{"compound": "Ni2YbSi2", "space_group": "I4/mmm", "system": "(100) facet, 7.8 Å thick layer", "method": "MS1", "remark": "4f levels left out", "calculated bandgap energy [eV]": 0.0}
{"compound": "PbSe2 (lead diselenide)", "space_group": "Pa-3", "system": "point defect Te_Se, 1 out of 16", "method": "AM05", "remark": "doubtful: it includes the strain energy of another functional's geometry", "ΔE_sub [eV]": 0.2}
{"compound": "Zn3CuSr", "space_group": "C2/c", "system": "point defect Ba_Sr, 1 out of 6", "method": "DFT (r2SCAN)", "ΔE_sub [eV]": 0.3}
{"compound": "LaPdMnGe2", "space_group": "I-4m2", "system": "(100) surface, 8.5 Å film", "method": "hybrid DFT (HSE06)", "total magnetic moment per atom [Bohr magnetons per atom]": 0.8}
{"compound": "SrLa5In4", "space_group": "P4/mmm", "system": "(110) surface, 5.5 Å film", "method": "DFT (r2SCAN)", "density of states N(E) averaged over approximately EF ± 0.2 eV [states/eV per atom]": 0.961}
{"compound": "In5NP2As2", "space_group": "Cm", "system": "point defect In_i[0], 30 atoms per supercell, pure elements as reference", "method": "PET-OMat-S (machine-learned potential)", "energy of formation [eV]": 1.9}
{"compound": "GaCuGe", "space_group": "F-43m", "system": "(110) facet, 6.1 Å thick layer", "method": "DFT (PBEsol)", "workfunction [eV]": 4.6}
{"compound": "MoWTi2C3", "space_group": "P1", "system": "point defect Hf_Ti (site 2 of 2), 1 out of 8", "method": "DFT (r2SCAN)", "density of states N(E) averaged over approximately EF ± 0.4 eV [states/eV per atom]": 0.352}
{"compound": "CdPdCa", "space_group": "Pnma", "system": "point defect V_Ca[0], 24 atoms per supercell, pure elements as reference", "method": "DFT (PBEsol)", "energy of formation [eV]": 2.9}
{"compound": "ordered Ta1.75Nb1.25Cr", "space_group": "P-43m", "method": "DFT (PBEsol)", "formation enthalpy [eV per atom]": 0.1}
{"compound": "La2Ir4RhGe3", "space_group": "P-4m2", "system": "neutral La-on-Ir antisite (site 3 of 3), 30-atom cell", "method": "DFT (r2SCAN)", "mean radial shift ⟨Δr⟩ of the defect's first neighbours (negative if inward) [Å]": 0.348, "largest displacement of a host atom [Å]": 0.596}
{"compound": "Bi2SrO4", "space_group": "R-3m", "system": "two-dimensional (2D) nanosheet, 2L", "method": "rev-vdW-DF2", "me* [mₑ]": 2.35}
{"compound": "In2GaAlP4", "space_group": "Pm", "system": "neutral P vacancy (site 3 of 8), 32-atom cell", "method": "DFT (r2SCAN)", "mean radial shift ⟨Δr⟩ of the defect's first neighbours (negative if inward) [Å]": -0.046, "largest displacement of a host atom [Å]": 0.651}
{"compound": "Al3Ag7", "space_group": "P-1", "system": "point defect Pb_Al (next to 12 Ag), 1 out of 9", "method": "vdW-DF2", "remark": "doubtful: it includes the strain energy of another functional's geometry", "ΔE_sub [eV]": 0.7}
{"compound": "Hf3PdCoSi4", "space_group": "Cm", "method": "DFT (PBEsol)", "mean atomic volume [Å^3/atom]": 15}
{"compound": "TcCs2F6", "space_group": "P-3m1", "system": "(11-20) facet, 9.3 Å thick layer", "method": "DFT (PBEsol)", "calculated bandgap energy [eV]": 0.0}
{"compound": "BiGaCsH", "space_group": "P3m1", "system": "(11-20) facet, 6.8 Å thick layer", "method": "HISS", "VBM depth below vacuum [eV]": 4.1}
{"compound": "YCu4P2", "space_group": "P42/mnm", "system": "(001) surface, 3.7 Å film", "method": "HISS", "workfunction [eV]": 3.3}
{"compound": "Al3In3N5P", "space_group": "Cm", "system": "point defect Si_Al (site 2 of 3), 1 out of 9", "method": "hybrid DFT (HSE06)", "calculated E_gap (HOMO-LUMO) [eV]": 0.000}
{"compound": "Pt2TaSi3", "space_group": "Pmc21", "system": "(010) facet, 9.3 Å thick layer", "method": "DFT (PBEsol)", "calculated bandgap energy [eV]": 0.0}
{"compound": "Zr4TiIn3", "space_group": "I4/mmm", "method": "DFT (PBEsol)", "mean atomic volume [Å^3/atom]": 21}
{"compound": "NiHfSc", "space_group": "Pnma", "method": "r²SCAN+rVV10", "calculated bandgap energy [eV]": 0.0}
{"compound": "Bi4ScSbTe9", "space_group": "Cm", "system": "two-dimensional (2D) nanosheet, 1-layer", "method": "SevenNet-l3i5+D3(BJ) (machine-learned potential)", "cleavage energy [J/m2]": 0.4}
{"compound": "Pb3S2Se", "space_group": "Immm", "system": "(010) facet, 12.0 Å thick layer", "method": "DFT-LDA", "calculated Eg (direct) [eV]": 1.139}
{"compound": "In2ZnPd2", "system": "(100) thin film, thickness ≈ 10 Å, indices referred to the ordered cell", "method": "hybrid DFT (HSE06)", "calculated bandgap energy [eV]": 0.0}
{"compound": "Ni3PtFe3Mn", "space_group": "Cm", "method": "HISS", "remark": "not the ground state", "density of states N(E) averaged over approximately EF ± 0.4 eV [states/eV per atom]": 0.224, "near-EF spin polarization [%]": -25.36, "largest on-site spin moment [μ_B]": 4.042}
{"compound": "SnRuVTi", "space_group": "F-43m", "system": "(110) facet, 11.1 Å thick layer", "method": "HSE12s", "total magnetic moment per atom [Bohr magnetons per atom]": 0.8}
{"compound": "Sn3Ge2Si", "space_group": "I-4m2", "system": "(100) facet, H-passivated thin film, t = 4.3 Å", "method": "r²SCAN+D3(BJ)", "VBM depth below vacuum [eV]": 5.0}
{"compound": "IrCrVSi", "space_group": "F-43m", "system": "point defect In_Si, x_In = 25%", "method": "AM05", "density of states N(E) averaged over approximately EF ± 0.4 eV [states/eV per atom]": 0.673}
{"compound": "Ca2V2O7 (calcium pyrovanadate)", "space_group": "C2/m", "method": "r²SCAN+D3(BJ)-ATM", "formation enthalpy [eV per atom]": -3.0, "experiment": "Ca2V2O7 (P-1): formation enthalpy = -3083 kJ/mol (298 K, Kubaschewski's thermochemical tables)"}
{"compound": "Mg4PtSi2", "space_group": "R-3m", "method": "hybrid DFT (HSE06)", "remark": "doubtful: it includes the strain energy of another functional's geometry", "formation enthalpy [eV per atom]": -0.4}
{"compound": "GaZn2Sc3", "space_group": "P4/mmm", "method": "DFT (PBEsol)", "mean atomic volume [Å^3/atom]": 18}